How well do first-principles methods describe In2Te5 (C2/c)?

Volume: calculated: HSE06+D3 32.07 Å³/atom | lab: 35.19 Å³/atom (diffraction)